LuAgRb₂I₆ (space group #225)
functional: HSE06
theoretical smallest direct gap: 3.22 eV
crystal density: 4.66 g/cc
E_compound − E_competing phases: 45 meV atom⁻¹

Cr₂F₅ (dichromium pentafluoride) (space group #15)
functional: r2SCAN
average volume per atom: 13 Å³ per atom
lab value: volume = 12.87 Å³/atom (diffraction)

Co₁₂BaB₆ (space group #166), compare: mixture
functional: PBEsol
DFT energy gap at the PBEsol level: 0.00 eV

Pt₃Tl₂Se₄ (space group #69)
functional: HSE06
theoretical bandgap energy: 0.8 eV

KRuF₆ (potassium hexafluororuthenate(V)) (space group #166)
functional: r2SCAN+rVV10
theoretical bandgap energy: 2.2 eV

BaSrBe4As4 (space group P4/mmm)
functional: r2SCAN
average volume per atom: 19 Å³ per atom

VFe₂NaS₄ (space group #8)
functional: r2SCAN+rVV10
magnetization M: 0.0 μB/atom

AlFe₃Zr₂ (space group #166), double counting: fixed, kelvin: 600
functional: PBEsol+DMFT at 600 K with a fixed double counting
DMFT magnetic-ion character of the band-edge states (lesser of the two edge values, 0 if there is no gap or a broad band defines it): 0.0 %

WK₂Br₆ (space group #87)
functional: r2SCAN+rVV10
crystal density: 4.51 g/cc
E_compound − E_competing phases: -38 meV atom⁻¹
E_coh: 3.35 eV/atom

CuAgLiO₂ (space group #12)
functional: r2SCAN
crystal density: 6.38 g/cc
E_coh: 3.80 eV/atom

Sc5OsSn3 (space group P63/mcm)
functional: r2SCAN
heat of formation: -0.6 eV/atom

Ga₆Pt₆RuHf₄ (space group #229)
functional: r2SCAN
crystal density: 14.48 g/cc
E_compound − E_competing phases: 49 meV atom⁻¹
E_coh: 5.78 eV/atom

TcNbO₄ (space group #12)
functional: r2SCAN
transport spin polarization for the optimal current direction: 0.0 %
largest altermagnetic splitting between spin-up and spin-down bands: 0.00 eV
average altermagnetic (AM) splitting of opposite-spin bands: 0.000 eV

MnLiCl₃ (space group #1)
functional: r2SCAN
heat of formation: -1.8 eV/atom

Li₆SiS₄I₂ (space group #1)
functional: r2SCAN
heat of formation: -1.3 eV/atom

Zn₂GeS₄ (space group #121)
functional: r2SCAN
heat of formation: -0.7 eV/atom

MnGa (space group Pmma)
functional: r2SCAN
theoretical bandgap energy: 0.0 eV

FeHg₄Se₅ (space group #44)
functional: r2SCAN
theoretical bandgap energy: 0.0 eV

PbFCl-type europium(II) fluoride bromide (space group #129)
functional: r2SCAN
theoretical bandgap energy: 1.2 eV

Hg₂CsCl₃ (space group #123)
functional: r2SCAN+rVV10
theoretical bandgap energy: 1.4 eV

Os₃Ta₅C (space group #193)
functional: r2SCAN
average volume per atom: 15 Å³ per atom

CrSrNaF₆ (space group #14)
functional: r2SCAN+U
heat of formation: -3.5 eV/atom

Li₃BO₃ (trilithium borate) (space group #2)
functional: HSE06
theoretical bandgap energy: 6.5 eV

RbLiSc2S4 (space group R-3m)
functional: r2SCAN+rVV10
heat of formation: -2.0 eV/atom

BePO₂N (space group #9)
functional: HSE06
heat of formation: -2.0 eV/atom

MnLiCsTe₂ (space group #119)
functional: r2SCAN+rVV10
magnetization M: 0.0 μB/atom

Sn₄AuPd₂Co (space group #10)
functional: r2SCAN
crystal density: 9.91 g/cc
E_compound − E_competing phases: 36 meV atom⁻¹
E_coh: 3.93 eV/atom
N(EF): 0.39 per eV per atom

RbBrCl₂ (space group #62)
functional: r2SCAN+rVV10
theoretical bandgap energy: 2.9 eV

InSiTe3 (space group R-3)
functional: HSE06+D3
magnetization M: 0.0 μB/atom

HfCa₂O₄ (space group #55)
functional: r2SCAN+rVV10
average volume per atom: 13 Å³ per atom

NiVO₅P (space group #12)
functional: r2SCAN+U
theoretical bandgap energy: 1.4 eV

AgSiF₆ (space group #4)
functional: r2SCAN
largest atom-resolved magnetic moment: 0.50 μB
spontaneous magnetization: 0.00 T
energy change from FM to the most stable non-FM ordering: -28 meV per magnetic atom